First-principles data

| formula | space group | method | volume [Å3/atom] | experiment |
|---|---|---|---|---|
| tetragonal SnSrK<sub>2</sub>Te<sub>4</sub> | I-42m | r²SCAN+rVV10 | 36 | - |
| hexagonal GaAg<sub>6</sub>Mg<sub>2</sub> | P-62m | r²SCAN+rVV10 | 17 | - |
| rhombohedral ThHOCl | R-3m | HSE06+D3 | 16 | - |
| Ca7PbNb16O32 | Cm | r²SCANh | 13 | - |
| tetragonal Sn<sub>4</sub>In<sub>7</sub>CoMg<sub>4</sub>As<sub>16</sub> | I-4 | r²SCAN+rVV10 | 27 | - |
| tetragonal Pd<sub>2</sub>Ti | I4/mmm | DFT (r2SCAN) | 15 | - |
| orthorhombic CdCu<sub>2</sub>SiSe<sub>3</sub>S | Pmn2<sub>1</sub> | DFT (r2SCAN) | 22 | - |
| monoclinic Nd<sub>2</sub>GeO<sub>5</sub> | P2<sub>1</sub>/c | DFT (r2SCAN) | 15 | - |
| tetragonal Al<sub>2</sub>ZnZr | P4/mmm | r²SCAN+rVV10 | 17 | - |
| LaCuSi | P63/mmc | DFT (r2SCAN) | 21 | volume = 21.41 Å³/atom (diffraction) |
| monoclinic Ni<sub>5</sub>Ba<sub>2</sub>Ge<sub>4</sub> | C2/m | DFT (r2SCAN) | 19 | - |
| tetragonal Mo<sub>4</sub>ThNa<sub>4</sub>O<sub>16</sub> | I4<sub>1</sub>/a | DFT (r2SCAN) | 15 | - |